DFT results

crystal  symmetry  system  theory  remark  result  lab value
NiMoNb₂  P4/mmm  -  r²SCAN  -  stiffness matrix element C13 136.0 GPa; stiffness matrix element C33 323.1 GPa; stiffness matrix element C44 45.08 GPa; ν_H 0.369; polycrystalline P-wave velocity 5.639 km/s; polycrystalline transverse sound velocity 2.571 km/s  -
Rb₂TeCl₄Br₂  I4/mmm  -1.6% uniaxial strain along [110]  RS-DDH  -  theoretical band gap 3.87 eV  -
Ti2WHf3  P4/mmm  -  GGA-PBEsol  without LO-TO splitting  highest-frequency Γ mode without LO–TO splitting 178 cm-1  -
WCoSb₂  P6₃/mmc  -  LDA  -  mean atomic volume 17.7 A^3/atom  -
AlNi₄Zr₅  P4/m  -  LDA  doubtful: it includes the strain energy of another functional's geometry  ΔE_f -0.44 eV/atom  -
Ti3MoCu2  P-3m1  -  r²SCAN  -  ΔE_f -0.08 eV/atom  -
V2AgO6  P-1  at 2 GPa  GGA-PBEsol  -  lattice constant a 3.584 Å; lattice constant b 4.956 Å; lattice parameter c 6.558 Å; ρ_calc 5.046 g/cc; average distance from each atom to its closest neighbor 1.769 Å; shortest O–X distance (X in the first shell) 1.672 Å  -
potassium tetrahydridozincate  I4/mmm  -  LAK  doubtful  directional harmonic mean hole mass ⟨1/m_h*⟩⁻¹ 0.488 mₑ  -
HBr₃  P2₁/m  -  rev-vdW-DF2  -  median optical transition energy 4.753 eV  -
WSrBa₂Se₆  C2/m  -  HSE  -  theoretical direct gap E_g,dir 0.621 eV  -
Ag₆GeSO₈  I4₁/amd  +3% shear strain between [100] and [001]  GGA-PBEsol  -  elastic strain energy 1.109 meV per atom; σ_shear 0.870 GPa  -
PtTiGe  P4₂/mmc  -  GGA-PBEsol  -  mean atomic volume 17.7 A^3/atom  -
KAg3CdC6N6  P312  -  MACE-MPA-0 (machine-learned potential)  doubtful: it relaxed to a cell whose proportions differ from the given one's by over 8%; without LO-TO splitting  highest-frequency Γ mode without LO–TO splitting 2203 cm-1  highest zone-centre phonon = 2167 cm⁻¹ (295 K, Raman spectroscopy)
MoSn2O6  P42/mnm  -  r²SCAN  -  net magnetization 0.22 μ_B/atom  -
In₂Ag₃  Fddd  -  SevenNet-0 (machine-learned potential)  -  ΔE_f -0.01 eV/atom  -
CuRbF₆  R-3m  -  GGA-PBEsol  without LO-TO splitting  highest-frequency Γ mode without LO–TO splitting 633 cm-1  -
rhombohedral MoLu₆O₁₂  R-3  on the lattice of Y6MoO12  GGA-PBEsol  -  theoretical direct gap E_g,dir 2.147 eV  -
wurtzite zinc selenide  P6₃mc  -3% uniaxial strain along [11-20]  GGA-PBEsol  -  effective mass of electrons 0.10 mₑ  unstrained ZnSe (F-43m): electron mass = 0.16 m_e (zone-centre band edge, estimated for 0 K)
Mg₅CaAs₄  P-3m1  -1% biaxial strain in the (0001) plane  mBJ  -  directional harmonic mean hole mass ⟨1/m_h*⟩⁻¹ 0.320 mₑ  -
GaTi₃Zr₃Hf  P3m1  -  PET-MAD-S 1.6 (machine-learned potential)  -  mean atomic volume 19.9 A^3/atom  -
Al₆Te₇Se  Pm  at 1 GPa  rev-vdW-DF2  -  D(E) averaged from about 0.4 eV below to about 0.4 eV above E_F 0.207 states/eV per atom  -
SnRh₂Cr  Fm-3m  -  HLE17  -  D(E) averaged from about 0.2 eV below to about 0.2 eV above E_F 0.513 states/eV per atom; mean magnitude of the group velocity on the Fermi surface 3.083 10⁵ m/s; spin polarization near the Fermi level 63.04 %; largest atomic spin magnetic moment 3.931 μB  -
In3Ga4PAs6  Cm  -  r²SCAN  -  theoretical direct gap E_g,dir 0.539 eV  -
BiBa₃As₄  Immm  +0.75% uniaxial strain along [001]  rVV10  -  mean atomic volume 34.6 A^3/atom  -